{"formula": "RbGaP", "sg": "C2/m", "case": "neutral Rb vacancy (VRb), 36-atom simulation cell", "xc": "HLE17", "calculated max. energy gap near EF [eV]": 0.833, "calculated energy gap between occupied and unoccupied states [eV]": 0.000}
{"formula": "RbAuCl4", "sg": "C2/c", "case": "Br replacing Cl (BrCl) (4-fold site), 1-in-24 replacement", "xc": "WC", "calculated max. energy gap near EF [eV]": 1.843, "calculated energy gap between occupied and unoccupied states [eV]": 1.843, "observed": "undoped RbAuCl4 (layered ABX4 type, monoclinic, C2/c): optical gap = 2.37 eV (powder absorption spectroscopy)"}
{"formula": "chalcopyrite MgSiP2", "case": "Bi replacing Mg (BiMg), 1-in-16 replacement", "xc": "DFT-HSE06", "calculated max. energy gap near EF [eV]": 0.983, "calculated energy gap between occupied and unoccupied states [eV]": 0.000, "observed": "undoped MgSiP2 (chalcopyrite, I-42d): band gap = 2.03 eV (298 K, pseudodirect, E perpendicular to c, photoconductivity)"}
{"formula": "Sn3PtS6Te2", "sg": "Cm", "case": "neutral S vacancy (VS) (site 1 of 4), 24-atom simulation cell", "xc": "B1WC", "remark": "doubtful", "calculated max. energy gap near EF [eV]": 0.621, "calculated energy gap between occupied and unoccupied states [eV]": 0.621}